Computed values

Formula & Space group & Method & Remark & Magnetization M [Bohr magnetons per atom] & measured \\
\hline
Rh$_{2}$Si & Pnma & r2SCAN & - & 0.00 & - \\
Mn3B4 & Immm & r2SCAN & - & 1.01 & - \\
C14 Laves phase TiCr$_{2}$ & - & revPBE & - & 0.00 & - \\
spinel LiTi2O4 & Fd-3m & r2SCAN & - & 0.09 & - \\
rhombohedral CrBr$_{3}$ & - & RPBE & it relaxed far from the starting structure & 0.75 & saturation moment per atom 0.75 μB (BiI3 type, saturation magnetization, easy axis c) \\
NaOsO3 & Pnma & HSE06 & in its own antiferromagnetic order & 0.00 & - \\
FeGe(OH)$_{6}$ & P1 & HSEsol & - & 0.14 & - \\
C15 ZrV$_{2}$ & Fd-3m & B3LYP & in its own antiferromagnetic order & 0.00 & - \\
calcite-type VBO$_{3}$ & - & revPBE+D3 & - & 0.40 & saturation moment per atom 0.362 μB (single crystal, static magnetisation) \\
double perovskite Ba$_{2}$EuSbO$_{6}$ & - & PBEsol & - & 0.60 & - \\
Gd4GaSbS9 & Aea2 & HSEsol & in its own antiferromagnetic order & 0.00 & - \\
ilmenite (FeTiO$_{3}$) & - & revPBE+D3 & - & 0.80 & - \\
D8₈ Mn$_{5}$Si$_{3}$ & - & OFR2 & - & 1.50 & - \\
Ba3NiSb2O9 & P63mc & PBE0 & in its own antiferromagnetic order & 0.00 & - \\
LaIr3 & R-3m & HSE06 & - & 0.00 & - \\
Cu3Au-type ScPt$_{3}$ & - & rVV10 & - & 0.00 & - \\
LaVI5O16 & P21/c & PBE & - & 0.04 & - \\
lacunar spinel GaNb$_{4}$S$_{8}$ & - & r2SCAN+D3 & - & 0.00 & - \\
EuTiO3 & Pm-3m & LDA & in its own antiferromagnetic order & 0.00 & EuTiO3 (perovskite, slightly tetragonal at low temperature, I4/mcm): saturation moment per atom 1.346 μB (powder, SQUID magnetometry) \\
CeIn$_{3}$ & Pm-3m & SCAN & in its own antiferromagnetic order & 0.00 & - \\
covellite CuS & P63/mmc & AM05 & - & 0.00 & - \\
Heusler Co$_{2}$FeGa & - & HSE06+D3 & - & 1.40 & saturation moment per atom 1.26 μB \\
monoclinic MoO$_{2}$ & P2$_{1}$/c & PBE+U & - & 0.67 & - \\
cubic perovskite RbMnF$_{3}$ & - & r2SCAN+D4 & in its own antiferromagnetic order & 0.00 & - \\
TiOCl & Pmmn & revPBE & it relaxed far from the starting structure; in its own antiferromagnetic order & 0.00 & - \\
perovskite YTiO3 & Pnma & PBE+D3 & - & 0.20 & saturation moment per atom 0.16 μB (orthorhombic GdFeO3-type perovskite, single crystal, magnetometry) \\
MnPSe$_{3}$ & R-3 & PBE & in its own antiferromagnetic order & 0.00 & - \\
BaFeSi4O10 & P4/ncc & vdW-DF-cx & in its own antiferromagnetic order & 0.00 & - \\
Sc$_{2}$Co & I4/mcm & vdW-DF-cx & - & 0.00 & - \\
C14 GdRu$_{2}$ & - & PBE+D3 & - & 2.27 & saturation moment per atom 2.12 μB (C14) \\
GdN & Fm-3m & PBE & - & 3.50 & saturation moment per atom 3.5 μB \\
inverse spinel Fe$_{2}$TiO$_{4}$ & Imma & optB88-vdW & - & 0.02 & Fe2TiO4 (spinel, Fd-3m): saturation moment per atom 0.0514 μB \\